Calculated properties

Compound & Space group & Case & Theory & Remark & Result & experiment \\
\hline
VAgGa & No. 129 & - & PBEsol & - & calculated band gap 0.00 eV & - \\
Zn$_{2}$PbSiSbP$_{3}$ & No. 1 & - & PBEsol & without LO-TO splitting & highest-frequency Γ mode without LO–TO splitting 440 cm⁻¹ & - \\
RhAg$_{2}$ & No. 139 & - & r²SCAN+rVV10 & - & formation enthalpy 0.21 eV per atom & - \\
zinc-blende magnesium telluride & - & +0.8% uniaxial strain along [001] & PBEsol & - & lowest ω$_{opt}$(Γ) (< 0 if imaginary) 238.8 cm⁻¹; directionally averaged lattice thermal conductivity κ$_{L}$ at 300 K 11.15 W/m-K; lattice thermal conductivity perpendicular to the c axis at 300 K 11.04 W/m-K; lattice thermal conductivity in the c direction at 300 K 11.37 W/m-K; isotopically pure lattice thermal conductivity κ$_{pure}$ at 300 K, averaged over x, y and z 11.51 W/m-K & - \\
YAlWO$_{6}$ & No. 149 & - & PBEsol & - & B$_{0}$ 166 GPa & - \\
BaNi2Si2 & C2/m & - & PBEsol & - & volume 19.0 Å^3/atom & BaNi2Si2 (Cmcm): volume 19.70 Å³/atom (diffraction) \\
Pb$_{5}$S$_{4}$Te & No. 166 & -2% biaxial strain in the (11-20) plane & PBE0 & - & calculated band gap 1.22 eV & - \\
Ga4Al2P3As3 & P-4m2 & +3% uniaxial strain along [100] & DD-RSH-CAM & - & calculated smallest valence-to-conduction band gap at the same k-point 1.839 eV & - \\
TiV$_{2}$C$_{2}$N & No. 5 & - & r2SCAN & - & volume 9.1 Å^3/atom & - \\
Ga$_{3}$AlP$_{2}$As$_{2}$ & No. 42 & - & LDA & - & volume 21.2 Å^3/atom & - \\
AlB$_{2}$N$_{3}$ & No. 119 & +2.25% biaxial strain in the (110) plane, other dimensions held & r2SCAN & - & ⟨d$_{NN}$⟩ 1.674 Å; shortest center-to-vertex distance in the N coordination polyhedron 1.637 Å; longest N bond length in the first coordination shell 1.644 Å & - \\
Sc$_{6}$AlN$_{7}$ & No. 71 & +1.6% biaxial strain in the (001) plane & HSE06 & without LO-TO splitting & highest-frequency Γ mode without LO–TO splitting 717 cm⁻¹ & - \\